Calculated properties

Formula	Symmetry	Case	experiment	Functional	Remark	Result
AlSiS	R-3m	-	-	r²SCAN+D4	-	bulk modulus 41 GPa
Zr$_{2}$GeN$_{4}$	Fd-3m	(100) facet	-	r2SCAN meta-GGA	-	surface energy 1.40 J/m²
MnGa$_{2}$O$_{4}$	Fd-3m	temperature: 300, grain: 50	-	Boltzmann equation in PET-OMat, on a structure that the potential relaxed and DFT didn't	-	mean lattice thermal conductivity at 300 K by the Boltzmann equation in a learned potential 12.23 W/(m K); lattice thermal conductivity in its best direction at 300 K by the Boltzmann equation in a learned potential 12.23 W/(m K); lattice thermal conductivity in its worst direction at 300 K by the Boltzmann equation in a learned potential 12.23 W/(m K); ratio of the best direction's lattice thermal conductivity to the worst's at 300 K by the Boltzmann equation in a learned potential 1.00; mean lattice thermal conductivity with one isotope of each element at 300 K by the Boltzmann equation in a learned potential 12.28 W/(m K); mean width of the phonons, as a share of their frequency, at 300 K by the Boltzmann equation in a learned potential 2.14 %
ZrN	P6$_{3}$/mmc	-	ZrN (Fm-3m): formation enthalpy -368.4 kJ/mol (298 K)	DFT (PBEsol)	-	formation energy -1.89 eV per atom
Re3Os4Pt	P-6m2	-	-	r2SCAN meta-GGA	-	formation energy -0.12 eV per atom
K2MnV2O7	C2/c	-	-	HSE06 hybrid DFT	-	calculated band gap 2.81 eV
SrAcGaTiO$_{6}$	F-43m	-	-	r2SCAN meta-GGA	-	density 7.25 g/cm³; energy above competing phases -6 meV/atom; cohesive energy 6.20 eV/atom
apatite-type Pb$_{3}$Y$_{2}$Si$_{3}$O$_{12}$	-	(11-22) facet	-	r2SCAN meta-GGA	perhaps lowered by a distortion	surface energy 0.74 J/m²
LiAgSb	F-43m	(110) facet	-	r2SCAN meta-GGA	-	work function 4.55 eV
LiHf$_{3}$N$_{4}$	Pm-3m	-	-	G₀W₀@r²SCAN	-	lifetime of electrons at 2 eV by G0W0 7.3 fs; inelastic mean free path of electrons at 2 eV by G0W0 7.9 nm; inelastic mean free path of electrons at 5 eV by G0W0 1.4 nm; lifetime of holes at 2 eV by G0W0 15.7 fs; inelastic mean free path of holes at 2 eV by G0W0 5.5 nm
MgScCrS$_{4}$	Imma	-	-	r2SCAN meta-GGA	-	net magnetic moment 0.00 μB per atom
FeGeO$_{3}$F	Amm2	-	-	r²SCAN+U	-	density 5.26 g/cm³; energy above competing phases 50 meV/atom
TiNb5Sn2	P-4m2	-	-	r2SCAN meta-GGA	-	volume 18.6 Å³ per atom
CuAg$_{2}$Au$_{3}$	P4/mmm	-	-	r²SCAN, from the Fermi surface	-	mean plasma frequency 8.35 eV
MgGaAlO4	P4122	-	-	r2SCAN meta-GGA	-	density 4.44 g/cm³; energy above competing phases 30 meV/atom; cohesive energy 5.60 eV/atom
AgNiCoO$_{4}$	Pnma	-	-	r2SCAN meta-GGA	-	largest atomic moment 0.81 μB; magnetisation 0.00 T; lead of parallel spins over the best other order -25 meV per magnetic atom
TiGe7O16	Cmmm	-	-	HSE06 hybrid DFT	-	calculated band gap 3.24 eV
CuTaS$_{2}$	R3m	-	-	r2SCAN meta-GGA	-	net magnetic moment 0.00 μB per atom
Ca$_{7}$LaPt$_{2}$	C2/m	(11-1) facet	-	r2SCAN meta-GGA	-	surface energy 0.47 J/m²
Na$_{6}$LiSc$_{14}$As$_{7}$S$_{14}$	R-3	(11-26) facet	-	r2SCAN meta-GGA	-	ionization potential 4.44 eV
MgCd$_{2}$As$_{2}$	P-3m1	(10-11) facet	-	r²SCAN+rVV10	-	ionization potential 4.37 eV
GeSiC$_{2}$	P-4m2	carriers: electrons	-	PBEsol, with HSE06's band energies	-	acoustic phonons' share of the electrons' resistance, to the nearest 5% 30 %; electrons' density-of-states mass on HSE06's bands 0.45 mₑ
SrLa$_{3}$Mn$_{4}$Sn$_{4}$	P4mm	-	-	r2SCAN meta-GGA	-	largest atomic moment 4.18 μB; magnetisation 0.00 T; size of the spin polarisation at Fermi level 0.00 %; lead of parallel spins over the best other order -87 meV per magnetic atom
CuBe$_{4}$O$_{4}$F	P-3m1	temperature: 300, grain: 20	-	r²SCAN+U	-	lattice thermal conductivity along c at 300 K by the Boltzmann equation in r2SCAN+U 40.84 W/(m K)
Fe4RuSi5	R-3m	spin-orbit: if heavy	-	r2SCAN meta-GGA	-	logarithmic mean energy of the phonons that couple in r2SCAN, with any correction for spin-orbit coupling 17.8 meV; product of λ and the phonons' mean square energy in r2SCAN, with any correction for spin-orbit coupling 43 meV²
MoO$_{3}$	Ama2	-	MoO3 (Pnma): volume 12.69 Å³/atom (diffraction)	r²SCAN+U	-	volume 13.0 Å³ per atom
YCuAsO	P4/nmm	-	-	r2SCAN meta-GGA	-	density 6.21 g/cm³; energy above competing phases 23 meV/atom; cohesive energy 5.33 eV/atom; states at Fermi level 0.45 per eV per atom
La$_{2}$Cu$_{2}$O$_{5}$	C2/c	temperature: 300	-	r²SCAN+U	without scattering by spins	mean lattice thermal conductivity with one isotope of each element at 300 K by the Boltzmann equation in r2SCAN+U 1.85 W/(m K)
Cs$_{4}$Si$_{4}$Te$_{3}$Se$_{7}$	P2$_{1}$3	-	-	HSE06 hybrid DFT	-	calculated band gap 2.65 eV
Al$_{16}$SiSb$_{15}$	I-43m	-	-	r²SCAN, at 300 K with vibrations	-	volume at 300 K with vibrations by r2SCAN 29.20 Å³ per atom
Ga$_{4}$As$_{4}$H$_{4}$ICl$_{3}$	Pm	-	-	r²SCAN+rVV10	-	bulk modulus 26 GPa
TiVRe$_{2}$	Fm-3m	-	-	DFT (PBEsol)	-	resistivity at 300 K 6.2 μΩ cm